Crystal	Space group	Case	Method	Remark	Highest optical phonon frequency at Γ [cm⁻¹]	measured
TiN	Fm-3m	on the lattice of ZrN	r2SCAN+SOC	without LO-TO splitting	254	-
ZnGeI6	-	sheet	DFT (LDA)	without LO-TO splitting	206	-
Sn5S3Se7	Cm	-	PET-OMAD-S+D3(BJ) (machine-learned potential)	without LO-TO splitting	290	-
SnGeO4	Cmmm	-1.5% biaxial strain in the (010) plane	DFT-PBE	without LO-TO splitting	778	-
alpha-Zr	P63/mmc	-2.4% biaxial strain in the (0001) plane	PET-MAD-S 1.6 (machine-learned potential)	without LO-TO splitting	152	-
Al3In	Pm-3m	-	DFT-r2SCAN	without LO-TO splitting	260	-
Ni2InBi	Immm	-	DFT-PBEsol	doubtful; without LO-TO splitting	139	-
cadmium selenate	Cmcm	-	DFT-PBE	without LO-TO splitting	873	-
B2 AlPd	-	-1.6% uniaxial strain along [110]	DFT-PBEsol	without LO-TO splitting	249	-
AgCl	F-43m	-	DFT-PBE	without LO-TO splitting	121	AgCl (Fm-3m): highest zone-centre phonon 105 cm⁻¹ (290 K, far-infrared reflection)
titania	P3_221	-0.8% biaxial strain in the (0001) plane	PET-OMAD-S (machine-learned potential)	without LO-TO splitting	972	unstrained TiO2 (rutile, P42/mnm): highest zone-centre phonon 24.78 THz (B2g mode, Raman scattering)
BiSbSe2Te	-	two-dimensional crystal, -2% biaxial strain in its plane	DFT-r2SCAN	without LO-TO splitting	198	-
HgZnTe2	P3m1	-	Stillinger-Weber (force field)	without LO-TO splitting	266	-
MgZnO2	Pmc2_1	+2% uniaxial strain along [100]	DFT-PBEsol	without LO-TO splitting	544	-
SnSiO4	F-43m	-	rigid-ion Morse (force field)	without LO-TO splitting	1030	-
PbHgSeTe	R3m	-	DFT-PBEsol	without LO-TO splitting	124	-
BaAlSiH	P3m1	-2.4% biaxial strain in the (0001) plane	DFT-PBEsol	without LO-TO splitting	1244	-
silicon nitride	I-43d	on the lattice of Ge3N4	DFT (LDA)	without LO-TO splitting	773	unstrained Si3N4 (beta, P63/m): highest zone-centre phonon 1045 cm⁻¹ (ceramic, 300 K, micro-Raman)
SnAl7	P4/mmm	-	DFT-PBEsol	without LO-TO splitting	309	-
RuNbO4	Cmmm	-	MACE-MPA-0 (machine-learned potential)	without LO-TO splitting	608	-
Ga3AlP2As2	Cm	-	DFT-PBE	without LO-TO splitting	415	-
BaSrTiSnO6	Pmmm	at 5 GPa	rigid-ion Morse (force field)	without LO-TO splitting	790	-
Mg4GeSiO8	P3m1	-	DFT-PBE	without LO-TO splitting	910	-
rutile GeO2	P42/mnm	-	DFT (LDA)	without LO-TO splitting	841	highest zone-centre phonon 873 cm⁻¹ (rutile-type, 300 K, micro-Raman spectroscopy)
Al6PAs5	Pm	-	DFT-PBEsol	without LO-TO splitting	414	-
CoNi2Pd2	R3m	-	PET-OMat-S (machine-learned potential)	without LO-TO splitting	273	-
titanium(IV) sulfide	P6_3/mmc	-0.5% uniaxial strain along [0001]	rVV10	without LO-TO splitting	371	-
In2AsSb	P-4m2	-	DFT (LDA)	without LO-TO splitting	206	-
BaMg2P2	P-3m1	+1.5% biaxial strain in the (0001) plane	DFT-PBEsol	without LO-TO splitting	303	-
Sr2Br3I	P-6m2	+1.5% biaxial strain in the (10-10) plane	DFT (LDA)	without LO-TO splitting	171	-
WMoSe2Te2	P-6m2	-	rVV10	without LO-TO splitting	278	-
HfSeO	-	two-dimensional crystal, +1% biaxial strain in its plane	DFT-PBE	without LO-TO splitting	438	-